Computed values

- S1 Te4 Zn5 (space group #139): GGA-PBE (remark: doubtful) D_calc 5.936 g/cc, c-axis lattice parameter 31.82 angstrom
- Si (space group #12), +0.8% biaxial strain in the (001) plane: r²SCAN E_strained − E_unstrained 1.413 meV per atom, mean in-plane stress σ_∥ (positive = tensile) 1.338 GPa
- Nb1 Se2 Te2 Y1 (space group #187): PBE+D3(BJ) average volume per atom 25.4 A^3/atom
- Rh2 Si2 Y1 (space group #139), at 4 GPa: MACE-MPA-0 (machine-learned potential) (remark: without LO-TO splitting) ω_max(Γ) 444 1/cm
- Nb1 Ni1 Si1 (space group #216), at 3 GPa: DFT-LDA unit cell dimension a 5.541 angstrom, D_calc 7.015 g/cc, mean nearest-neighbour (NN) spacing 2.399 angstrom, distance from niobium to the closest atom in its first coordination shell 2.399 angstrom, longest Nb bond length in the first coordination shell 2.399 angstrom, volume change -1.438 %
- L10 NiFe (space group #123): GGA-PBEsol lowest zone-centre optic mode frequency (negative when imaginary) 212.0 1/cm
- Ag1 Cl4 Sb1 (space group #156): PBE+D3(BJ) average volume per atom 26.7 A^3/atom
- Se1 Sn2 Te1 (space group #166): TPSS average volume per atom 29.8 A^3/atom
- AgTaO3 (space group Pm-3m), +4.5% biaxial strain in the (001) plane: HSEsol computed bandgap energy 3.05 eV
- Al1 Ga1 Li2 O4 (space group #7): GGA-PBEsol (remark: doubtful) harmonic average of the effective mass of holes over crystal directions 1.276 m_0
- Na4Mg2SeS3 (space group Amm2): SevenNet-l3i5 (machine-learned potential) average volume per atom 26.2 A^3/atom
- θ-TaN (space group #187): optB88-vdW D(E) averaged from about 0.2 eV below to about 0.2 eV above E_F 0.034 states/eV per atom
- MgZnAsF (space group P3m1), at 6 GPa: GGA-PBEsol (remark: without LO-TO splitting) ω_max(Γ) 428 1/cm
- In1 N4 Sc2 Y1 (space group #99): HSE computed bandgap energy 1.46 eV
- Sb1 Sc1 Se1 Te2 (space group #11): SCAN harmonic average of the effective mass of holes over crystal directions 0.337 m_0
- Mg1 O4 Zn3 (space group #156), +0.8% uniaxial strain along [1-100]: WC computed bandgap energy 1.33 eV [measured: Mg1 O4 Zn3 (alloy, P63mc): band gap 3.83 eV (film, optical absorption)]
- In5GaP6 (space group P-4m2), +2% uniaxial strain along [001]: PET-OMat-S+D3(BJ) (machine-learned potential) E_strained − E_unstrained 1.826 meV per atom, longitudinal stress in uniaxial tension (+) or compression (−) 1.232 GPa
- S1 Te3 W2, 2D slab, +3% biaxial strain in its plane: GGA-PBEsol (remark: doubtful) CBM depth below vacuum 4.26 eV
- Hf2 N2 Ti1 (space group #160): GGA-PBE D_calc 10.93 g/cc, mean nearest-neighbour (NN) spacing 2.222 angstrom, unit cell dimension a 3.165 angstrom, c-axis lattice parameter 22.74 angstrom, average Ti-site bond length (3 nearest neighbors) 2.170 angstrom
- InN (space group F-43m), -1% uniaxial strain along [111]: GFN1-xTB (tight binding) lowest zone-centre optic mode frequency (negative when imaginary) 426.0 1/cm
- C1 Si1 (space group #187), +2.4% biaxial strain in the (0001) plane: rev-vdW-DF2 perpendicular strain ε_⊥ along the (0001) normal -0.599 %
- Heusler MnRu₂Si (space group #225), -1.5% biaxial strain in the (001) plane: RPBE computed bandgap energy 0.00 eV
- Fe2 Ir1 Ni5 (space group #139), at 4 GPa: PBE+rVV10L D(E) averaged from about 0.2 eV below to about 0.2 eV above E_F 0.880 states/eV per atom, spin polarisation near the Fermi level -35.25 %, highest spin moment of any atom 2.865 μB
- Bi2 I3 P3 Sb2 (space group #8), +1% biaxial strain in the (001) plane: PBE+D3(BJ) average volume per atom 30.6 A^3/atom
- Co1 Cu1 Ru1 (space group #156): SCAN net magnetization 0.69 μ_B/atom
- alpha-Ta₅Si₃: GGA-PBEsol D(E) averaged from about 0.4 eV below to about 0.4 eV above E_F 0.374 states/eV per atom
- Bi1 Li1 O3 (space group #167): GGA-PBEsol effective mass of electrons 0.54 m_0
- Co1 Mn1 Sc12 Te4 (space group #189), +2.25% biaxial strain in the (0001) plane: GGA-PBEsol D(E) averaged from about 0.4 eV below to about 0.4 eV above E_F 1.043 states/eV per atom, E_strained − E_unstrained 9.600 meV per atom, mean in-plane stress σ_∥ (positive = tensile) 3.192 GPa
- Mo2 Si10 W3 (space group #69): GGA-PBE (remark: doubtful: it includes the strain energy of another functional's geometry) E_f -0.40 eV per atom
- O3 Y2 (space group #167), on the lattice of In2O3: GGA-PBEsol (remark: without LO-TO splitting) ω_max(Γ) 669 1/cm [measured: unstrained O3 Y2 (Ia-3): highest zone-centre phonon 592 cm⁻¹ (powder, Raman)]
- Hf1 Nb1 O8 V2 (space group #12), +2.4% biaxial strain in the (100) plane, other dimensions held: GGA-PBE (remark: doubtful) D(E) averaged from about 0.4 eV below to about 0.4 eV above E_F 0.506 states/eV per atom, spin polarisation near the Fermi level 99.36 %
- S1 Se4 Sn5 (space group #166): GGA-PBEsol unit cell dimension a 4.179 angstrom, c-axis lattice parameter 51.10 angstrom, D_calc 6.069 g/cc, mean nearest-neighbour (NN) spacing 2.945 angstrom, distance from tin to the closest atom in its first coordination shell 2.888 angstrom, longest Sn bond length in the first coordination shell 2.971 angstrom